Simulation summary

Li3TaS4 in P2/c; r²SCAN; V/N: 17.1 A^3/atom
MnRhAs in P-62m; PBE; V/N: 14.8 A^3/atom [expt.: volume = 15.02 Å³/atom (diffraction)]